Calculated properties

Within r2SCAN, ScHf6Sn2N6 [R-3m] is found to have an energy of formation of -1.58 eV per atom. Within r2SCAN, CuAl2PN4 [Pmn21] is found to have an energy of formation of -1.00 eV per atom. BeZnGe2As4 [P-42c] was studied in r2SCAN, where its energy of formation equals -0.21 eV per atom. cubic Cs2PoTeO6 [#225] was studied in r2SCAN, where its energy of formation equals -1.24 eV per atom. Mg10(CN2)9Cl2 [P-3m1] was studied in r2SCAN+rVV10, where its energy of formation equals -0.89 eV per atom. Within PBEsol, triclinic Hf10SnO21 [#2] is found to have an energy of formation of -3.40 eV per atom. Within r2SCAN+rVV10, bowieite (Rh2S3) is found to have an energy of formation of -0.65 eV per atom. When Rh2S3 (Pbcn) is measured, the formation enthalpy is -260 kJ/mol (298 K, thermochemical tables). triclinic Lu8Al7SbO24 [#2] was studied in r2SCAN, where its energy of formation equals -3.38 eV per atom. Within r2SCAN, rhombohedral CeThN2 [#166] is found to have an energy of formation of -1.72 eV per atom. Within r2SCAN, orthorhombic V6Si7As5 [#35] is found to have an energy of formation of -0.44 eV per atom. Within r2SCAN, tetragonal K2AlF5 [#123] is found to have an energy of formation of -3.52 eV per atom. orthorhombic Pt3PbSn5 [#44] was studied in r2SCAN, where its energy of formation equals -0.40 eV per atom. trigonal AlTiTeSe2Cl [#164] was studied in r2SCAN+D4, where its energy of formation equals -1.21 eV per atom. tetragonal InGaAl2Sb4 [#121] was studied in r2SCAN, where its energy of formation equals -0.25 eV per atom. Within r2SCAN, Co3NiAlSi3 [Pm] is found to have an energy of formation of -0.38 eV per atom. Within r2SCAN+rVV10, rocksaline MgWN2 is found to have an energy of formation of -1.14 eV per atom. Within r2SCAN, cubic NaMoO3 [#204] is found to have an energy of formation of -2.20 eV per atom. Au3Ti8N6 [R-3m] was studied in r2SCAN, where its energy of formation equals -1.51 eV per atom. Within r2SCAN, MnZnSb [P21/m] is found to have an energy of formation of -0.13 eV per atom. CaCu2O4 [I41/a] was studied in r2SCAN, where its energy of formation equals -1.50 eV per atom. Within r2SCAN, trigonal Ag3Al2O4 [#164] is found to have an energy of formation of -1.93 eV per atom. Within r2SCAN+rVV10, rhombohedral GeSb2S4 [#166] is found to have an energy of formation of -0.23 eV per atom. monoclinic Sc2Hf2GeSe8 [#12] was studied in r2SCAN, where its energy of formation equals -1.47 eV per atom. monoclinic NaAgSiS3 [#9] was studied in r2SCAN+rVV10, where its energy of formation equals -0.79 eV per atom. Within PBEsol, orthorhombic RuOs [#51] is found to have an energy of formation of -0.01 eV per atom. Within r2SCAN+U, monoclinic LiMg14Ni4TcO20 [#11] is found to have an energy of formation of -2.54 eV per atom. rhombohedral Ag2MgSn3Se2S6 [#166] was studied in r2SCAN, where its energy of formation equals -0.60 eV per atom. Within r2SCAN, orthorhombic TiSbTe [#71] is found to have an energy of formation of -0.58 eV per atom. Li2MgHfZrN4 [P3m1] was studied in r2SCAN, where its energy of formation equals -1.39 eV per atom. Within r2SCANh, Lu15MgTi7TaO40 [P1] is found to have an energy of formation of -3.61 eV per atom. monoclinic CoPdSn2Te2 [#14] was studied in r2SCAN, where its energy of formation equals -0.25 eV per atom. Within r2SCAN, monoclinic Ag3F5 [#12] is found to have an energy of formation of -1.28 eV per atom.